Computed values

| compound | space group | theory | remark | result | expt. |
|---|---|---|---|---|---|
| Ag2CdSnTe4 | I-42m | r2SCAN+rVV10 | - | lattice thermal conductivity along a at 300 K by the Boltzmann equation in r2SCAN 1.00 W/(m K); lattice thermal conductivity along b at 300 K by the Boltzmann equation in r2SCAN 1.00 W/(m K); lattice thermal conductivity along c at 300 K by the Boltzmann equation in r2SCAN 0.83 W/(m K); free path beyond which half of the heat is carried at 300 K by the Boltzmann equation in r2SCAN 18.2 nm; mean lattice thermal conductivity with one isotope of each element at 300 K by the Boltzmann equation in r2SCAN 0.95 W/(m K); share of the heat-carrying phonons' scattering that is by four-phonon collisions at 300 K by the Boltzmann equation in r2SCAN 35.7 % | - |
| Al2SbP | I-42d, No. 122 | r2SCAN+rVV10 | - | lattice thermal conductivity along a at 300 K by the Boltzmann equation in r2SCAN 32.77 W/(m K); lattice thermal conductivity along b at 300 K by the Boltzmann equation in r2SCAN 32.77 W/(m K); lattice thermal conductivity along c at 300 K by the Boltzmann equation in r2SCAN 30.23 W/(m K); free path beyond which half of the heat is carried at 300 K by the Boltzmann equation in r2SCAN 543.0 nm; mean lattice thermal conductivity with one isotope of each element at 300 K by the Boltzmann equation in r2SCAN 32.31 W/(m K); share of the heat-carrying phonons' scattering that is by four-phonon collisions at 300 K by the Boltzmann equation in r2SCAN 7.3 % | - |
| perovskite ScHoO3 | - | r²SCAN | - | lattice thermal conductivity along a at 300 K by the Boltzmann equation in r2SCAN 2.85 W/(m K); lattice thermal conductivity along b at 300 K by the Boltzmann equation in r2SCAN 2.94 W/(m K); lattice thermal conductivity along c at 300 K by the Boltzmann equation in r2SCAN 2.86 W/(m K); free path beyond which half of the heat is carried at 300 K by the Boltzmann equation in r2SCAN 26.4 nm; mean lattice thermal conductivity with one isotope of each element at 300 K by the Boltzmann equation in r2SCAN 2.89 W/(m K); share of the heat-carrying phonons' scattering that is by four-phonon collisions at 300 K by the Boltzmann equation in r2SCAN 16.3 % | - |
| RaNb2O11P2 | R-3c, No. 167 | r²SCAN | - | lattice thermal conductivity along a at 300 K by the Boltzmann equation in r2SCAN 1.80 W/(m K); lattice thermal conductivity along b at 300 K by the Boltzmann equation in r2SCAN 1.80 W/(m K); lattice thermal conductivity along c at 300 K by the Boltzmann equation in r2SCAN 1.25 W/(m K); free path beyond which half of the heat is carried at 300 K by the Boltzmann equation in r2SCAN 5.7 nm; mean lattice thermal conductivity with one isotope of each element at 300 K by the Boltzmann equation in r2SCAN 1.62 W/(m K); share of the heat-carrying phonons' scattering that is by four-phonon collisions at 300 K by the Boltzmann equation in r2SCAN 13.4 % | - |
| CdSb-type ZnAs | - | r²SCAN | - | lattice thermal conductivity along a at 300 K by the Boltzmann equation in r2SCAN 2.86 W/(m K); lattice thermal conductivity along b at 300 K by the Boltzmann equation in r2SCAN 3.54 W/(m K); lattice thermal conductivity along c at 300 K by the Boltzmann equation in r2SCAN 3.47 W/(m K); free path beyond which half of the heat is carried at 300 K by the Boltzmann equation in r2SCAN 84.5 nm; mean lattice thermal conductivity with one isotope of each element at 300 K by the Boltzmann equation in r2SCAN 3.31 W/(m K); share of the heat-carrying phonons' scattering that is by four-phonon collisions at 300 K by the Boltzmann equation in r2SCAN 8.6 % | thermal conductivity 2 W/(m K) (295 K, total conductivity measured at 2-400 K) |
| wurtzite ZnO | P63mc | r²SCAN | - | lattice thermal conductivity along a at 300 K by the Boltzmann equation in r2SCAN 46.45 W/(m K); lattice thermal conductivity along b at 300 K by the Boltzmann equation in r2SCAN 46.45 W/(m K); lattice thermal conductivity along c at 300 K by the Boltzmann equation in r2SCAN 52.90 W/(m K); free path beyond which half of the heat is carried at 300 K by the Boltzmann equation in r2SCAN 120.0 nm; mean lattice thermal conductivity with one isotope of each element at 300 K by the Boltzmann equation in r2SCAN 53.85 W/(m K); share of the heat-carrying phonons' scattering that is by four-phonon collisions at 300 K by the Boltzmann equation in r2SCAN 14.5 % | thermal conductivity 60 W/(m K) (wurtzite, in the basal plane), thermal conductivity 54 W/(m K) (single crystal, along c, 300 K) |
| zincblende MgTe | - | r2SCAN+rVV10 | - | lattice thermal conductivity along a at 300 K by the Boltzmann equation in r2SCAN 15.24 W/(m K); lattice thermal conductivity along b at 300 K by the Boltzmann equation in r2SCAN 15.24 W/(m K); lattice thermal conductivity along c at 300 K by the Boltzmann equation in r2SCAN 15.24 W/(m K); free path beyond which half of the heat is carried at 300 K by the Boltzmann equation in r2SCAN 122.5 nm; mean lattice thermal conductivity with one isotope of each element at 300 K by the Boltzmann equation in r2SCAN 16.00 W/(m K); share of the heat-carrying phonons' scattering that is by four-phonon collisions at 300 K by the Boltzmann equation in r2SCAN 19.0 % | - |
| Mg4TeSe3 | R3m, No. 160 | r²SCAN | - | lattice thermal conductivity along a at 300 K by the Boltzmann equation in r2SCAN 14.64 W/(m K); lattice thermal conductivity along b at 300 K by the Boltzmann equation in r2SCAN 14.64 W/(m K); lattice thermal conductivity along c at 300 K by the Boltzmann equation in r2SCAN 9.12 W/(m K); free path beyond which half of the heat is carried at 300 K by the Boltzmann equation in r2SCAN 75.6 nm; mean lattice thermal conductivity with one isotope of each element at 300 K by the Boltzmann equation in r2SCAN 13.76 W/(m K); share of the heat-carrying phonons' scattering that is by four-phonon collisions at 300 K by the Boltzmann equation in r2SCAN 15.0 % | - |
| Cu3Ga3SiSe8 | P-4 | r²SCAN | - | lattice thermal conductivity along a at 300 K by the Boltzmann equation in r2SCAN 5.75 W/(m K); lattice thermal conductivity along b at 300 K by the Boltzmann equation in r2SCAN 5.75 W/(m K); lattice thermal conductivity along c at 300 K by the Boltzmann equation in r2SCAN 6.50 W/(m K); free path beyond which half of the heat is carried at 300 K by the Boltzmann equation in r2SCAN 196.4 nm; mean lattice thermal conductivity with one isotope of each element at 300 K by the Boltzmann equation in r2SCAN 6.06 W/(m K); share of the heat-carrying phonons' scattering that is by four-phonon collisions at 300 K by the Boltzmann equation in r2SCAN 9.6 % | - |
| Mo2CuTmO8 | C2/c, No. 15 | r²SCAN | - | lattice thermal conductivity along a at 300 K by the Boltzmann equation in r2SCAN 2.45 W/(m K); lattice thermal conductivity along b at 300 K by the Boltzmann equation in r2SCAN 1.65 W/(m K); lattice thermal conductivity along c at 300 K by the Boltzmann equation in r2SCAN 3.43 W/(m K); free path beyond which half of the heat is carried at 300 K by the Boltzmann equation in r2SCAN 15.8 nm; mean lattice thermal conductivity with one isotope of each element at 300 K by the Boltzmann equation in r2SCAN 2.53 W/(m K); share of the heat-carrying phonons' scattering that is by four-phonon collisions at 300 K by the Boltzmann equation in r2SCAN 9.4 % | - |
| SnHgCuAgS4 | I-4, No. 82 | r²SCAN | without scattering by electrons | lattice thermal conductivity along a at 300 K by the Boltzmann equation in r2SCAN 1.10 W/(m K); lattice thermal conductivity along b at 300 K by the Boltzmann equation in r2SCAN 1.10 W/(m K); lattice thermal conductivity along c at 300 K by the Boltzmann equation in r2SCAN 0.87 W/(m K); mean lattice thermal conductivity with one isotope of each element at 300 K by the Boltzmann equation in r2SCAN 1.03 W/(m K); lattice thermal conductivity in its best direction at 300 K by the Boltzmann equation in r2SCAN 1.10 W/(m K) | - |
| cubic Mg2Ge | - | r²SCAN | - | lattice thermal conductivity along a at 300 K by the Boltzmann equation in r2SCAN 10.12 W/(m K); lattice thermal conductivity along b at 300 K by the Boltzmann equation in r2SCAN 10.12 W/(m K); lattice thermal conductivity along c at 300 K by the Boltzmann equation in r2SCAN 10.12 W/(m K); free path beyond which half of the heat is carried at 300 K by the Boltzmann equation in r2SCAN 14.5 nm; mean lattice thermal conductivity with one isotope of each element at 300 K by the Boltzmann equation in r2SCAN 10.83 W/(m K); share of the heat-carrying phonons' scattering that is by four-phonon collisions at 300 K by the Boltzmann equation in r2SCAN 8.0 % | thermal conductivity 6.6 W/(m K) (300 K), thermal conductivity 6.28 W/(m K) (300 K, measured total) |
| AlZnBS4 | I-4, No. 82 | r²SCAN | - | lattice thermal conductivity along a at 300 K by the Boltzmann equation in r2SCAN 13.32 W/(m K); lattice thermal conductivity along b at 300 K by the Boltzmann equation in r2SCAN 13.32 W/(m K); lattice thermal conductivity along c at 300 K by the Boltzmann equation in r2SCAN 16.46 W/(m K); free path beyond which half of the heat is carried at 300 K by the Boltzmann equation in r2SCAN 200.8 nm; mean lattice thermal conductivity with one isotope of each element at 300 K by the Boltzmann equation in r2SCAN 14.72 W/(m K); share of the heat-carrying phonons' scattering that is by four-phonon collisions at 300 K by the Boltzmann equation in r2SCAN 4.9 % | - |
| Sb2Se3 | P21/c | r2SCAN+rVV10 | - | lattice thermal conductivity along a at 300 K by the Boltzmann equation in r2SCAN 1.28 W/(m K); lattice thermal conductivity along b at 300 K by the Boltzmann equation in r2SCAN 0.60 W/(m K); lattice thermal conductivity along c at 300 K by the Boltzmann equation in r2SCAN 1.73 W/(m K); free path beyond which half of the heat is carried at 300 K by the Boltzmann equation in r2SCAN 21.1 nm; mean lattice thermal conductivity with one isotope of each element at 300 K by the Boltzmann equation in r2SCAN 1.22 W/(m K); share of the heat-carrying phonons' scattering that is by four-phonon collisions at 300 K by the Boltzmann equation in r2SCAN 8.8 % | Sb2Se3 (Pnma): thermal conductivity 1 W/(m K) (300 K) |
| ZnMg2S3 | Cc, No. 9 | r2SCAN+rVV10 | - | lattice thermal conductivity along a at 300 K by the Boltzmann equation in r2SCAN 13.42 W/(m K); lattice thermal conductivity along b at 300 K by the Boltzmann equation in r2SCAN 11.56 W/(m K); lattice thermal conductivity along c at 300 K by the Boltzmann equation in r2SCAN 13.57 W/(m K); free path beyond which half of the heat is carried at 300 K by the Boltzmann equation in r2SCAN 111.8 nm; mean lattice thermal conductivity with one isotope of each element at 300 K by the Boltzmann equation in r2SCAN 13.21 W/(m K); share of the heat-carrying phonons' scattering that is by four-phonon collisions at 300 K by the Boltzmann equation in r2SCAN 8.0 % | - |
| Mg2InPN4 | Pmn21 | r²SCAN | - | lattice thermal conductivity along a at 300 K by the Boltzmann equation in r2SCAN 33.28 W/(m K); lattice thermal conductivity along b at 300 K by the Boltzmann equation in r2SCAN 25.18 W/(m K); lattice thermal conductivity along c at 300 K by the Boltzmann equation in r2SCAN 32.00 W/(m K); free path beyond which half of the heat is carried at 300 K by the Boltzmann equation in r2SCAN 356.3 nm; mean lattice thermal conductivity with one isotope of each element at 300 K by the Boltzmann equation in r2SCAN 30.72 W/(m K); share of the heat-carrying phonons' scattering that is by four-phonon collisions at 300 K by the Boltzmann equation in r2SCAN 2.1 % | - |
| AgLaOTe | P4/nmm, No. 129 | r²SCAN | - | lattice thermal conductivity along a at 300 K by the Boltzmann equation in r2SCAN 1.72 W/(m K); lattice thermal conductivity along b at 300 K by the Boltzmann equation in r2SCAN 1.72 W/(m K); lattice thermal conductivity along c at 300 K by the Boltzmann equation in r2SCAN 0.67 W/(m K); free path beyond which half of the heat is carried at 300 K by the Boltzmann equation in r2SCAN 3.2 nm; mean lattice thermal conductivity with one isotope of each element at 300 K by the Boltzmann equation in r2SCAN 1.37 W/(m K); share of the heat-carrying phonons' scattering that is by four-phonon collisions in r2SCAN at 300 K 13.49 % | - |
| In4SnSe8 | R3m | r2SCAN+rVV10 | - | lattice thermal conductivity along a at 300 K by the Boltzmann equation in r2SCAN 1.63 W/(m K); lattice thermal conductivity along b at 300 K by the Boltzmann equation in r2SCAN 1.63 W/(m K); lattice thermal conductivity along c at 300 K by the Boltzmann equation in r2SCAN 1.78 W/(m K); free path beyond which half of the heat is carried at 300 K by the Boltzmann equation in r2SCAN 61.2 nm; mean lattice thermal conductivity with one isotope of each element at 300 K by the Boltzmann equation in r2SCAN 1.69 W/(m K); share of the heat-carrying phonons' scattering that is by four-phonon collisions at 300 K by the Boltzmann equation in r2SCAN 8.8 % | - |
| WAl6O12 | R-3, No. 148 | r²SCAN | - | lattice thermal conductivity along a at 300 K by the Boltzmann equation in r2SCAN 6.03 W/(m K); lattice thermal conductivity along b at 300 K by the Boltzmann equation in r2SCAN 6.03 W/(m K); lattice thermal conductivity along c at 300 K by the Boltzmann equation in r2SCAN 7.16 W/(m K); free path beyond which half of the heat is carried at 300 K by the Boltzmann equation in r2SCAN 25.9 nm; mean lattice thermal conductivity with one isotope of each element at 300 K by the Boltzmann equation in r2SCAN 6.42 W/(m K); share of the heat-carrying phonons' scattering that is by four-phonon collisions at 300 K by the Boltzmann equation in r2SCAN 3.3 % | - |
| Al5CuTe8 | P-42m, No. 111 | r2SCAN+rVV10 | - | lattice thermal conductivity along a at 300 K by the Boltzmann equation in r2SCAN 5.86 W/(m K); lattice thermal conductivity along b at 300 K by the Boltzmann equation in r2SCAN 5.86 W/(m K); lattice thermal conductivity along c at 300 K by the Boltzmann equation in r2SCAN 4.06 W/(m K); free path beyond which half of the heat is carried at 300 K by the Boltzmann equation in r2SCAN 78.4 nm; mean lattice thermal conductivity with one isotope of each element at 300 K by the Boltzmann equation in r2SCAN 5.41 W/(m K); share of the heat-carrying phonons' scattering that is by four-phonon collisions at 300 K by the Boltzmann equation in r2SCAN 10.4 % | - |
| ZnMg2SeS2 | Cmc21, No. 36 | r²SCAN | - | lattice thermal conductivity along a at 300 K by the Boltzmann equation in r2SCAN 10.46 W/(m K); lattice thermal conductivity along b at 300 K by the Boltzmann equation in r2SCAN 10.96 W/(m K); lattice thermal conductivity along c at 300 K by the Boltzmann equation in r2SCAN 12.93 W/(m K); free path beyond which half of the heat is carried at 300 K by the Boltzmann equation in r2SCAN 130.7 nm; mean lattice thermal conductivity with one isotope of each element at 300 K by the Boltzmann equation in r2SCAN 11.85 W/(m K); share of the heat-carrying phonons' scattering that is by four-phonon collisions at 300 K by the Boltzmann equation in r2SCAN 9.1 % | - |
| sulvanite NbCu3Se4 | P-43m, No. 215 | r2SCAN+rVV10 | - | lattice thermal conductivity along a at 300 K by the Boltzmann equation in r2SCAN 6.07 W/(m K); lattice thermal conductivity along b at 300 K by the Boltzmann equation in r2SCAN 6.07 W/(m K); lattice thermal conductivity along c at 300 K by the Boltzmann equation in r2SCAN 6.07 W/(m K); free path beyond which half of the heat is carried at 300 K by the Boltzmann equation in r2SCAN 136.3 nm; mean lattice thermal conductivity with one isotope of each element at 300 K by the Boltzmann equation in r2SCAN 6.16 W/(m K); share of the heat-carrying phonons' scattering that is by four-phonon collisions at 300 K by the Boltzmann equation in r2SCAN 10.5 % | - |
| Zn3HgSe4 | Pmn21, No. 31 | r2SCAN+rVV10 | - | lattice thermal conductivity along a at 300 K by the Boltzmann equation in r2SCAN 2.83 W/(m K); lattice thermal conductivity along b at 300 K by the Boltzmann equation in r2SCAN 2.27 W/(m K); lattice thermal conductivity along c at 300 K by the Boltzmann equation in r2SCAN 2.83 W/(m K); free path beyond which half of the heat is carried at 300 K by the Boltzmann equation in r2SCAN 59.4 nm; mean lattice thermal conductivity with one isotope of each element at 300 K by the Boltzmann equation in r2SCAN 2.68 W/(m K); share of the heat-carrying phonons' scattering that is by four-phonon collisions at 300 K by the Boltzmann equation in r2SCAN 19.4 % | - |
| Ga7InSb8 | F-43m, No. 216 | r2SCAN+rVV10 | - | lattice thermal conductivity along a at 300 K by the Boltzmann equation in r2SCAN 21.10 W/(m K); lattice thermal conductivity along b at 300 K by the Boltzmann equation in r2SCAN 21.10 W/(m K); lattice thermal conductivity along c at 300 K by the Boltzmann equation in r2SCAN 21.10 W/(m K); free path beyond which half of the heat is carried at 300 K by the Boltzmann equation in r2SCAN 320.6 nm; mean lattice thermal conductivity with one isotope of each element at 300 K by the Boltzmann equation in r2SCAN 21.39 W/(m K); share of the heat-carrying phonons' scattering that is by four-phonon collisions at 300 K by the Boltzmann equation in r2SCAN 16.7 % | Ga0.875In0.125Sb (alloy, F-43m): thermal conductivity 0.08 W/(cm K) (polycrystal, 300 K) |